r2SCAN+rVV10 gives NbAs in Fm-3m a near-Fermi-level density of states (DOS, window half-width ≈ 0.2 eV) of 0.849 states/eV per atom and a Fermi velocity averaged over the Fermi surface of 5.779 10⁵ m/s. LDA gives Ge4S5Te3 in Pm a near-Fermi-level density of states (DOS, window half-width ≈ 0.4 eV) of 0.347 states/eV per atom. PBE+D3(BJ) predicts that LiH2N in I-4 (remark: without LO-TO splitting) has a highest optical phonon frequency at Γ of 3425 cm-1. Experimentally, LiH2N (I-4) has a highest zone-centre phonon of 3324 cm⁻¹ (tetragonal lithium amide, powder, Raman microscopy). PBEsol gives GaAl2Sb3 in Imm2 (uniaxially strained by +2.25% along [010]) a largest Al–ligand distance in the first coordination shell of 2.690 angstrom and a mean ε_trans of -0.583 %. WC gives Ag3In in Pm-3m (at the lattice parameters of Mg3In) a calculated VBM–CBM gap of 0.0 eV. PBE predicts that Ca3SeTe2 in P-6m2 has a C13 of 21.28 GPa, a C33 of 86.92 GPa and a C44 of 20.92 GPa. r2SCAN predicts that Li3MgNi4O8 in R-3m has a max. atomic spin moment m_s of 1.620 Bohr magnetons. PBE gives AgSn2 in Fm-3m a cell volume per atom of 26 Å³/atom. HSE03 predicts that ScInBi2O6 in R3 (applied [0001]–[11-20] shear of +4.5%) has a calculated direct gap E_g,dir of 4.149 eV. PBE+D3(BJ) predicts that NaAgSe in P4/nmm has a bulk modulus K of 44 GPa. PBE gives CsRbPtCl6 in F-43m (P = 3 GPa) a lattice parameter along the a axis of 9.802 angstrom, a calculated density of 4.415 g/cc, a ⟨d_NN⟩ of 2.590 angstrom, a smallest first-neighbour distance of cesium of 3.467 angstrom, a largest Cs–ligand distance in the first coordination shell of 3.467 angstrom and a volumetric strain of -16.12 %. PBE+D4 gives an ultrathin sheet of LiBr (in-plane strain: +0.8%, biaxial) (remark: without LO-TO splitting) a highest optical phonon frequency at Γ of 320 cm-1. PBE predicts that a sheet of Sn2PtS4Se2 (+1.6% biaxial strain in its plane) (remark: without LO-TO splitting) has a highest optical phonon frequency at Γ of 306 cm-1. PBEsol gives LiAsSe2 in C2/m (relaxed from C2/m) a frequency of the lowest Γ-point optical mode (negative values denote imaginary frequencies) of 67.83 cm-1. PBE gives MgMn6Sn6 in P6/mmm (magnetic moments reversed on every other (10-11) plane) a near-Fermi-level density of states (DOS, window half-width ≈ 0.4 eV) of 0.769 states/eV per atom, a max. atomic spin moment m_s of 2.959 Bohr magnetons and a total energy relative to the ferromagnetically initialized calculation of 69.42 meV per Mn atom. Experimentally, MgMn6Sn6 (P6/mmm) has an ordered moment of 2.32 μB (powder, for Mn, 2 K, neutron diffraction). PBEsol predicts that MgFeO2 in P4/mmm (remark: doubtful: it includes the strain energy of another functional's geometry) has an enthalpy of formation of -1.7 eV atom⁻¹. LDA gives LaY3O6 in Cm (+0.8% uniaxial strain along [001]) (remark: doubtful) a direction-averaged hole mass m_h (harmonic mean) of 1.007 m_0. PET-MAD-S 1.6 (machine-learned potential) predicts that Pb2SSe in R-3m (remark: without LO-TO splitting) has a highest optical phonon frequency at Γ of 188 cm-1. r2SCAN gives TiNb2Mo5 in Cm ((001) in-plane biaxial strain of -1.6%) a calculated VBM–CBM gap of 0.0 eV. SevenNet-l3i5 (machine-learned potential) predicts that Ca2ZrHfO6 in P4/mmm has a G_H of 85.40 GPa, a polycrystalline Young's modulus (Hill) of 218.1 GPa, a C11 of 270.6 GPa, a C12 of 146.0 GPa, a C13 of 72.62 GPa and a C33 of 342.9 GPa. PET-OMAD-S (machine-learned potential) predicts that In2Ga2AlN5 in I-4m2 (remark: without LO-TO splitting) has a highest optical phonon frequency at Γ of 697 cm-1. LAK gives delta-VN a cell volume per atom of 9 Å³/atom. In the lab, it shows a volume of 8.82 Å³/atom (293 K, diffraction). PBE gives CuAu-I GaAlAs2 a calculated VBM–CBM gap of 1.1 eV. PBE+D3(BJ) predicts that trigonal Te in P3221 (uniaxially strained by +1.2% along [0001]) (remark: without LO-TO splitting) has a highest optical phonon frequency at Γ of 125 cm-1. Experimentally, unstrained Te (P3221) has a highest zone-centre phonon of 142 cm⁻¹ (Raman). PBE gives CrFeO3 in R3c an enthalpy of formation of -1.6 eV atom⁻¹. PBE predicts that Ca2Ag3Ga3 in Pm ((010) in-plane biaxial strain of +1.5%) has a near-Fermi-level density of states (DOS, window half-width ≈ 0.2 eV) of 0.480 states/eV per atom, a ΔE vs. the undeformed cell of 2.284 meV atom⁻¹ and an average in-plane stress (tensile positive) of 1.262 GPa. SevenNet-l3i5 (machine-learned potential) predicts that Ta8C5 in R-3m has a G_H of 85.57 GPa, a polycrystalline Young's modulus (Hill) of 229.1 GPa, a C11 of 352.6 GPa, a C12 of 163.8 GPa, a C13 of 184.0 GPa and a C33 of 366.3 GPa. r2SCAN gives MgZn3S4 in R-3m a cell volume per atom of 17 Å³/atom. LDA gives W3O5Se4 in Amm2 (P = 1.5 GPa) a calculated VBM–CBM gap of 0.0 eV. PBE gives ScSn3N4 in Pm-3m a near-Fermi-level density of states (DOS, window half-width ≈ 0.2 eV) of 0.376 states/eV per atom, a G_H of 58.73 GPa, a polycrystalline Young's modulus (Hill) of 155.2 GPa, a C11 of 226.1 GPa, a C12 of 104.7 GPa and a C44 of 57.45 GPa. HSE03 gives Sr2RuTaO6 in P4/mmm a max. atomic spin moment m_s of 0.838 Bohr magnetons. PBEsol gives PtAgCu4 in Pm a cell volume per atom of 13 Å³/atom.